Q: What does vdW-DF2 give for Sc3TiC2 (P6_3/mmc, no. 194) (at 6 GPa) (remark: doubtful)?
A: The V/N is 16.0 Å³ per atom.

Task: estimate the WC result for Pd2Ge (P4/nmm) (remark: doubtful: it includes the strain energy of another functional's geometry).
Answer: E − E(P-62m) 55.66 meV atom⁻¹

Task: estimate the PBEsol+D3 result for ordered In0.5Ga0.25Al0.25N (Imm2, no. 44).
Answer: CBM effective mass 0.13 m_e

Q: What does HSE12 give for AgSbTe2 (Cmmm, no. 65)?
A: The mean density of states in a window of roughly ±0.2 eV centred on E_F is 0.228 states/eV per atom and the average electron speed at the Fermi level is 9.551 10⁵ m/s.

Q: What does DFT (PBEsol) give for Ti4O5 (I4/m) (+2% biaxial strain in the (100) plane)?
A: The V/N is 10.1 Å³ per atom.

Task: estimate the optB88-vdW result for Mg3PdGa2Al3 (P-62m, no. 189) (remark: doubtful).
Answer: mean density of states in a window of roughly ±0.2 eV centred on E_F 0.334 states/eV per atom

Q: What does DFT (PBEsol) give for Co4AgAl5 (P4/mmm)?
A: The polycrystalline transverse sound velocity is 3.490 km/s and the Debye temperature from elastic wave velocities is 503.7 K.

Q: What does EAM (force field) give for FeCo4Cu3 (Pmmm)?
A: The B_0 is 143 GPa.

Q: What does r2SCAN meta-GGA give for ZrNb2Ti3Ge2Si (Amm2, no. 38)?
A: The mean density of states in a window of roughly ±0.2 eV centred on E_F is 0.310 states/eV per atom.

Q: What does DFT (PBEsol) give for Ti6C5Se (C2/m)?
A: The V/N is 11.0 Å³ per atom.

Task: estimate the MS-B86bl result for Cr3NiP4 (P-1, no. 2) (remark: not the ground state; doubtful: it includes the strain energy of another functional's geometry).
Answer: total energy with respect to the Pm-ordered phase 24.43 meV atom⁻¹

Q: What does DFT-LDA give for AgPtB (P-3m1, no. 164) (-1% uniaxial strain along [11-20]) (remark: doubtful: the cells may differ in a second way, such as a distortion that only some of them made, so their differences needn't come from the stated change)?
A: The mean density of states in a window of roughly ±0.4 eV centred on E_F is 0.344 states/eV per atom.

Q: What does MN15-L give for CoNiAg14 (Cmmm, no. 65)?
A: The magnetic moment is 0.11 Bohr magnetons per atom.

Q: What does SCAN give for ScAu (Pm-3m, no. 221)?
A: The V/N is 18.9 Å³ per atom.
In the lab, it shows a volume of 19.14 Å³/atom (diffraction).

Task: estimate the BEEF-vdW result for La2NiPtO6 (P21/c) (spins ferromagnetic).
Answer: magnetic moment 0.20 Bohr magnetons per atom

Task: estimate the HSE06 hybrid DFT result for YCuF6 (R-3m, no. 166).
Answer: magnetic moment 0.25 Bohr magnetons per atom

Q: What does r2SCAN meta-GGA give for CsRb2ReO4 (I-4, no. 82) (remark: doubtful)?
A: The CBM effective mass is 2.61 m_e.

Q: What does DFT (PBEsol) give for ordered Sc0.25In0.25Al0.5N (Cmmm, no. 65)?
A: The CBM effective mass is 0.33 m_e.

Q: What does r²SCAN+D3(BJ) give for TaRe2S2Se4 (P3m1, no. 156)?
A: The mean density of states in a window of roughly ±0.2 eV centred on E_F is 0.829 states/eV per atom.

Task: estimate the WC result for TaFe (Pm-3m, no. 221) (spins up-up-down-down).
Answer: magnetic moment 0.00 Bohr magnetons per atom

Q: What does PBEsol+D3(BJ) give for ZnBi2O4 (C2/m, no. 12) (remark: doubtful)?
A: The m_h* (harmonic average over directions) is 1.504 m_e.

Task: estimate the DFT (PBEsol) result for Sn3ZnTe4 (R-3m, no. 166).
Answer: mean density of states in a window of roughly ±0.2 eV centred on E_F 0.182 states/eV per atom

Q: What does r2SCAN meta-GGA give for Pb3Sn2SeTe4 (Imm2, no. 44)?
A: The lattice parameter along the a axis is 4.517 angstrom, the lattice parameter b is 6.403 angstrom, the lattice parameter c is 22.84 angstrom, the mass per unit volume is 7.283 g/cc and the average nearest-neighbor distance is 3.095 angstrom.

Task: estimate the r2SCAN meta-GGA result for RbBrI6 (R-3m).
Answer: m_h* (harmonic average over directions) 1.826 m_e